Calculated properties

* sphene (CaTiSiO₅) in C2/c: vdW-DF3-opt2 modulus of elasticity in shear (isotropic) 68.4 GPa, orientation-averaged Young's modulus 175 GPa, isotropic transverse contraction ratio 0.276, C11 202 GPa, C12 77.3 GPa, C13 62.1 GPa
* fluorite UO₂: vdW-DF3-opt2 modulus of elasticity in shear (isotropic) 94.6 GPa, orientation-averaged Young's modulus 247 GPa, isotropic transverse contraction ratio 0.307, C11 387 GPa, C12 126 GPa, C13 126 GPa; vs lab value: shear modulus 83 GPa (293 K), Young's modulus 180 GPa (ceramic, sintered, 3-10% porosity), Poisson's ratio 0.324 (fluorite, 296 K, Hill average of measured single-crystal constants, ultrasonic pulse), C11 396 GPa (cubic, single crystal, 298 K), C12 116 GPa (fluorite, single crystal, 298 K)
* zincblende CdSe in F4̄3m: PBE0 modulus of elasticity in shear (isotropic) 16.6 GPa, orientation-averaged Young's modulus 44.9 GPa, isotropic transverse contraction ratio 0.354, C11 64.0 GPa, C12 44.8 GPa, C13 44.8 GPa; vs lab value: CdSe (F-43m): Young's modulus 53 GPa (film, on GaSb (211)B substrate, nanoindentation); CdSe (P63mc): shear modulus 15.3 GPa, Poisson's ratio 0.37
* Al: revTPSS modulus of elasticity in shear (isotropic) 36.5 GPa, orientation-averaged Young's modulus 96.2 GPa, isotropic transverse contraction ratio 0.316, C11 128 GPa, C12 66.9 GPa, C13 66.9 GPa; vs lab value: shear modulus 24.5 GPa (commercial purity, 99.0% Al), Young's modulus 70 GPa (bulk), Poisson's ratio 0.34 (face-centered cubic), C11 108 GPa (fcc), C12 60.9 GPa (fcc, single crystal, 298 K)
* portlandite Ca(OH)₂: HSE06+D3 modulus of elasticity in shear (isotropic) 24.9 GPa, orientation-averaged Young's modulus 62.3 GPa, isotropic transverse contraction ratio 0.253, C11 113 GPa, C12 36.1 GPa, C13 14.4 GPa; vs lab value: shear modulus 20.9 GPa (single crystal, Brillouin scattering), Young's modulus 52.2 GPa (single crystal, Brillouin scattering), Poisson's ratio 0.23 (single crystal, Brillouin scattering), C11 102 GPa (portlandite, single crystal, Brillouin spectroscopy), C12 36.18 GPa (portlandite), C13 8.9 GPa (single crystal, Brillouin scattering)
* NbN in Fm3̄m: revPBE modulus of elasticity in shear (isotropic) 124 GPa, orientation-averaged Young's modulus 326 GPa, isotropic transverse contraction ratio 0.318, C11 643 GPa, C12 128 GPa, C13 128 GPa; vs lab value: shear modulus 165 GPa (Voigt average of elastic constants measured by neutron scattering), Young's modulus 360 GPa (cubic, 298 K), Poisson's ratio 0.26 (sound velocity), C11 608 GPa (295 K, neutron scattering), C12 134 GPa (295 K, neutron scattering)
* Cs₂W₃O₉(TeO₃) in P6₃: DFT (PBE) modulus of elasticity in shear (isotropic) 22.3 GPa, orientation-averaged Young's modulus 57.5 GPa, isotropic transverse contraction ratio 0.288, C11 133 GPa, C12 55.0 GPa, C13 22.6 GPa
* wurtzite AlN in P63mc: rVV10 modulus of elasticity in shear (isotropic) 125 GPa, orientation-averaged Young's modulus 306 GPa, isotropic transverse contraction ratio 0.231, C11 375 GPa, C12 121 GPa, C13 88.6 GPa; vs lab value: shear modulus 126 GPa (ceramic, hot-pressed), Young's modulus 320 GPa (ceramic), Poisson's ratio 0.26, C11 410 GPa (wurtzite, 300 K), C12 149 GPa, C13 99 GPa
* Ti₂AlC MAX phase: revTPSS modulus of elasticity in shear (isotropic) 122 GPa, orientation-averaged Young's modulus 286 GPa, isotropic transverse contraction ratio 0.174, C11 320 GPa, C12 65.0 GPa, C13 65.1 GPa; vs lab value: shear modulus 119 GPa (polycrystal, resonant ultrasound spectroscopy), Young's modulus 277.6 GPa (300 K, resonant ultrasound spectroscopy), Poisson's ratio 0.169 (300 K, resonant ultrasound spectroscopy)
* Ti₄Ni₂O in Fd3̄m: HSE06+D3 modulus of elasticity in shear (isotropic) 124 GPa, orientation-averaged Young's modulus 310 GPa, isotropic transverse contraction ratio 0.251, C11 363 GPa, C12 129 GPa, C13 129 GPa; vs lab value: Ti4Ni2O (phase not stated): Young's modulus 261.9 GPa (reaction phase in brazed joint, nanoindentation)
* CoS2 in Pa-3: PBE0 modulus of elasticity in shear (isotropic) 77.5 GPa, orientation-averaged Young's modulus 178 GPa, isotropic transverse contraction ratio 0.150, C11 275 GPa, C12 34.9 GPa, C13 37.7 GPa
* hexagonal CrH in P6₃/mmc: revTPSS modulus of elasticity in shear (isotropic) 168 GPa, orientation-averaged Young's modulus 417 GPa, isotropic transverse contraction ratio 0.239, C11 461 GPa, C12 178 GPa, C13 156 GPa
* Bi12TiO20 in I23: AM05 modulus of elasticity in shear (isotropic) 29.7 GPa, orientation-averaged Young's modulus 75.1 GPa, isotropic transverse contraction ratio 0.265, C11 112 GPa, C12 23.7 GPa, C13 23.7 GPa; vs lab value: C11 125 GPa (295 K), C12 28 GPa (295 K)
* CaIrO₃ in Cmcm: DFT (PBE) modulus of elasticity in shear (isotropic) 71.4 GPa, orientation-averaged Young's modulus 186 GPa, isotropic transverse contraction ratio 0.305, C11 368 GPa, C12 89.2 GPa, C13 67.2 GPa
* paraelectric CsH₂PO₄: MS2 modulus of elasticity in shear (isotropic) 10.1 GPa, orientation-averaged Young's modulus 26.3 GPa, isotropic transverse contraction ratio 0.304, C11 78.7 GPa, C12 9.9 GPa, C13 9.1 GPa
* CsCl-type YMg: revPBE modulus of elasticity in shear (isotropic) 21.2 GPa, orientation-averaged Young's modulus 54.1 GPa, isotropic transverse contraction ratio 0.277, C11 52.1 GPa, C12 34.5 GPa, C13 34.5 GPa; vs lab value: shear modulus 26.8 GPa (Voigt average from measured stiffnesses), C11 53.3 GPa, C12 36.4 GPa
* rocksalt PbSe: DFT (LDA) modulus of elasticity in shear (isotropic) 30.5 GPa, orientation-averaged Young's modulus 77.9 GPa, isotropic transverse contraction ratio 0.276, C11 151 GPa, C12 11.3 GPa, C13 11.3 GPa; vs lab value: shear modulus 25.3 GPa (300 K, ultrasonic pulse-echo), Young's modulus 65.2 GPa (300 K, from measured sound speeds, ultrasonic pulse-echo), Poisson's ratio 0.29 (300 K, from measured sound speeds, ultrasonic pulse-echo), C11 117.8 GPa (cubic, single crystal, 298 K), C12 19.3 GPa (rock salt, 298 K)
* Nb₂SnC MAX phase: AM05 modulus of elasticity in shear (isotropic) 91.2 GPa, orientation-averaged Young's modulus 234 GPa, isotropic transverse contraction ratio 0.281, C11 284 GPa, C12 108 GPa, C13 136 GPa; vs lab value: Young's modulus 216 GPa
* hauerite (MnS₂): HSE06+D3 (remark: D3 may have made this false) modulus of elasticity in shear (isotropic) 41.1 GPa, orientation-averaged Young's modulus 104 GPa, isotropic transverse contraction ratio 0.264, C11 138 GPa, C12 41.4 GPa, C13 41.4 GPa
* B2 TiNi in Pm3̄m: vdW-DF2 modulus of elasticity in shear (isotropic) 22.1 GPa, orientation-averaged Young's modulus 63.0 GPa, isotropic transverse contraction ratio 0.425, C11 154 GPa, C12 134 GPa, C13 134 GPa; vs lab value: Young's modulus 83 GPa (austenite, approximate value), Poisson's ratio 0.33 (austenite, typical value for wire), C11 180 GPa (B2), C12 150 GPa (B2); TiNi (phase not stated): shear modulus 27 GPa (parent (austenite) phase)
* Be2C in Fm-3m: r²SCAN+rVV10 modulus of elasticity in shear (isotropic) 244 GPa, orientation-averaged Young's modulus 526 GPa, isotropic transverse contraction ratio 0.0779, C11 607 GPa, C12 8.3 GPa, C13 8.3 GPa; vs lab value: Young's modulus 313.81 GPa (293 K), Poisson's ratio 0.1
* Rh: RPBE modulus of elasticity in shear (isotropic) 144 GPa, orientation-averaged Young's modulus 359 GPa, isotropic transverse contraction ratio 0.250, C11 385 GPa, C12 167 GPa, C13 167 GPa; vs lab value: shear modulus 153 GPa, Young's modulus 372 GPa (fcc), Poisson's ratio 0.26 (fcc, 293 K), C11 412.6 GPa (single crystal, 300 K), C12 194 GPa (fcc, 300 K)
* chalcopyrite CdSnAs₂: DFT (PBEsol) modulus of elasticity in shear (isotropic) 24.2 GPa, orientation-averaged Young's modulus 63.2 GPa, isotropic transverse contraction ratio 0.307, C11 75.6 GPa, C12 44.3 GPa, C13 44.4 GPa; vs lab value: Young's modulus 75.3 GPa
* NaI in Fm3̄m: DFT (r2SCAN) modulus of elasticity in shear (isotropic) 10.1 GPa, orientation-averaged Young's modulus 25.3 GPa, isotropic transverse contraction ratio 0.255, C11 35.6 GPa, C12 8.0 GPa, C13 8.0 GPa; vs lab value: shear modulus 8.5 GPa (cubic, 293 K, polycrystal average from single-crystal data), Young's modulus 21.85 GPa (NaCl structure, polycrystal, 298 K, Voigt-Reuss-Hill average of single-crystal constants, from single-crystal elastic constants), Poisson's ratio 0.272 (NaCl structure, polycrystal, 298 K, Voigt-Reuss-Hill average of single-crystal constants, from single-crystal elastic constants), C11 30.25 GPa (NaCl structure, single crystal, 298 K, adiabatic, ultrasonic), C12 9 GPa (single crystal)